First-principles data

orthorhombic AlSiCN (Pna21, #33) by DFT-r2SCAN -> volume 10 Å³ per atom
triclinic Ti2SiO6 (P-1, #2) by DFT-r2SCAN -> volume 11 Å³ per atom
rhombohedral Ta2NbCo9 (R-3m, #166) by DFT-r2SCAN -> volume 12 Å³ per atom
monoclinic Bi2NiHfO6 (Pc, #7) by r2SCAN+U+rVV10 -> volume 13 Å³ per atom
monoclinic Ba2La2NiAs4 (P2/m, #10) by DFT-r2SCAN -> volume 30 Å³ per atom
tetragonal LaCo4Ge6 (I-42m, #121) by DFT-r2SCAN -> volume 16 Å³ per atom
monoclinic Hf3Te5 (C2/m, #12) by r2SCAN+rVV10 -> volume 29 Å³ per atom
trigonal HgAlSiSb3 (P3m1, #156) by r2SCAN+rVV10 -> volume 28 Å³ per atom
triclinic CuInSn2SiN4 (P-1, #2) by r2SCAN+rVV10 -> volume 15 Å³ per atom
monoclinic SnNbF6 (C2/m, #12) by r2SCAN+rVV10 -> volume 13 Å³ per atom
orthorhombic Ru2InSb5 (Pnma, #62) by r2SCAN+rVV10 -> volume 22 Å³ per atom
orthorhombic SrCdAlF7 (Pbca, #61) by r2SCAN+rVV10 -> volume 12 Å³ per atom
monoclinic ZrGe2N4 (P21/m, #11) by DFT-r2SCAN -> volume 13 Å³ per atom
orthorhombic MnS (Ibam, #72) by DFT-r2SCAN -> volume 22 Å³ per atom; vs experiment: MnS (F-43m): volume 21.95 Å³/atom (diffraction)
In4As2S3 (P1) by r2SCAN+rVV10 -> volume 27 Å³ per atom
monoclinic NbWO5 (P2/m, #10) by r2SCAN+U -> volume 14 Å³ per atom
tetragonal CsVS2 (I4122, #98) by r2SCAN+rVV10 -> volume 32 Å³ per atom
triclinic Bi2GaSnTe6 (P-1, #2) by r2SCAN+rVV10 -> volume 34 Å³ per atom
monoclinic YAu3O6 (P21/c, #14) by DFT-r2SCAN -> volume 13 Å³ per atom
Ru3GaGe2 (P4/mmm) by DFT-r2SCAN -> volume 14 Å³ per atom
tetragonal HfO2 (P42/nmc, #137) by r2SCAN+rVV10 -> volume 11 Å³ per atom; vs experiment: HfO2 (P21/c): volume 11.53 Å³/atom (diffraction)
trigonal Au2Al3Si5 (P3, #143) by DFT-r2SCAN -> volume 19 Å³ per atom
monoclinic GeMo2O7 (C2, #5) by r2SCAN+rVV10 -> volume 12 Å³ per atom
orthorhombic ZrNbAl (Pmmm, #47), spin-restricted by DFT-r2SCAN -> volume 19 Å³ per atom
PtSnS2 (Pc) by r2SCAN+rVV10 -> volume 21 Å³ per atom
cubic Ti2Co3RhIn2 (Pn-3m, #224) by DFT-r2SCAN -> volume 15 Å³ per atom
rhombohedral Ti3B2C2 (R-3m, #166) by DFT-r2SCAN -> volume 9 Å³ per atom
trirutile ZnSb2O6 by DFT-r2SCAN -> volume 11 Å³ per atom; vs experiment: volume 11.19 Å³/atom (diffraction)
tetragonal Ta2RhZn (P4/nmm, #129) by DFT-r2SCAN -> volume 16 Å³ per atom
orthorhombic Zn2AuSbO6 (Cccm, #66) by r2SCAN+rVV10 -> volume 12 Å³ per atom
GdIrO3 (Imm2) by DFT-r2SCAN -> volume 13 Å³ per atom
monoclinic Ti2MoAs5 (Cm, #8) by r2SCAN+rVV10 -> volume 17 Å³ per atom